formula, symmetry, case, method, calculated Eg^dir [eV], expt.
wurtzite SnC, -, -, vdW-DF-cx, 1.134, -
(0 1 0)-oriented ZnGeN2 surface, "P21/c, #14", 15.9-Å-thick slab, HSE06@PBE, 2.922, bulk ZnGeN2 (Pna21): band gap = 3.2 eV
Al4SiO8, C2/m, -, DFT-LDA, 4.438, "Al4SiO8 (mullite, Pbam): band gap = 7.7 eV (single crystal, 2:1-mullite)"
(10-10)-oriented 2H delafossite CuGaO2 surface, -, 7.9-Å-thick slab, HSE06+D3(BJ), 2.588, "CuGaO2 (Pna21): optical gap = 1.47 eV (at an unstated temperature, by diffuse reflectance, on a powder)"
(11-20)-oriented Li2HCl surface, "R-3m, #166", 15.0-Å-thick slab, HSE06@PBE, 4.874, -
GeSiO4, "C2221, #20", -, HSE06@PBE, 6.125, -
GaInSSe, "P3m1, #156", -, HSE06@PBE, 1.360, -
(10-10)-oriented B4 MgSe surface, -, 7.3-Å-thick slab, DFT (PBEsol), 2.724, "bulk MgSe (zincblende, F-43m): band gap = 4.0 eV"
(0 1 0)-oriented AlGaN2 surface, "Cm, #8", 4.8-Å-thick slab, HSE06@PBE, 2.772, -
Zn2SSe, "R3m, #160", -, RPBE, 1.422, -
(0 1 0)-oriented SnGe2Te3 surface, "Cm, #8", 6.4-Å-thick slab, DFT (PBE), 0.516, -
PbSe, -, "slab model of the (110) surface, ca. 13 Å thick, outermost lead exchanged for cadmium", HSE06@PBE, 1.019, -
(11-20)-oriented InLiO2 surface, "R-3m, #166", 7.9-Å-thick slab, DFT (PBEsol), 1.577, -
AlGaO3, R3c, -, HSE06@PBE, 6.077, "AlGaO3 (alloy, R-3c): band gap = 6.45 eV (film, XPS energy-loss onset)"
(11-20)-oriented Ag2ClBr surface, "R-3m, #166", 7.9-Å-thick slab, HSE06@PBE, 2.405, -
vacancy-ordered double perovskite PtCs2Br6, -, -, DFT (PBEsol), 1.295, optical gap = 1.88 eV (powder)
Mg2BaP2, "P-3m1, #164", -, DFT (PBE), 1.756, -
(11-20)-oriented AlInPSb surface, "R3m, #160", 4.3-Å-thick slab, HSE06@PBE, 2.436, -
ZrTiP2Cl2, Pm, "sheet, 2 layers", hybrid DFT (HSE06), 1.895, -
BiLiCl4, "C2/m, #12", -, hybrid DFT (HSE06), 3.994, -
SnO2, P3221, "(0001) surface, 6.4 Å film", HSE06@PBE, 2.916, bulk SnO2 (P42/mnm): band gap = 3.6 eV (bulk)
(11-20)-oriented AlGaAsSb surface, "P3m1, #156", 4.2-Å-thick slab, HSEsol, 2.290, -
(11-20)-oriented GaScMgO4 surface, "R3m, #160", 4.9-Å-thick slab, DFT (PBEsol), 3.124, -
wurtzite CdTe, P63mc, "(11-20) surface, 6.9 Å film", HSE06@PBE, 2.552, "CdTe (P63mc): band gap = 1.47 eV (film, UV-Vis absorption)"
PbO, "P4/nmm, #129", "two-dimensional crystal, 4L", DFT-LDA, 1.896, "bulk PbO (P4/nmm): smallest direct gap = 2.84 eV (300 K, optical absorption)"
ZnMgSe2, -, "slab model of the (11-20) surface, ca. 10 Å thick, outermost selenium exchanged for tellurium", DFT (PBEsol), 2.213, -
Mg2AsI, "R3m, #160", -, DFT (PBE), 0.723, -
diamond cubic Si, Fd-3m, -, optB88-vdW, 2.681, smallest direct gap = 3.48 eV
(1 0 0)-oriented AuPS4 surface, "I-4, #82", 6.6-Å-thick slab, HSEsol, 2.154, -
rock-salt LiH, -, -, DFT-LDA, 2.611, -
thenardite (Na2SO4), "Fddd, #70", "(0 1 0) surface plane, 4.9-Å-thick slab", DFT (PBEsol), 4.611, -
monoclinic NaOH, P21/m, "(010) surface, 6.7 Å film", DFT (PBEsol), 2.853, -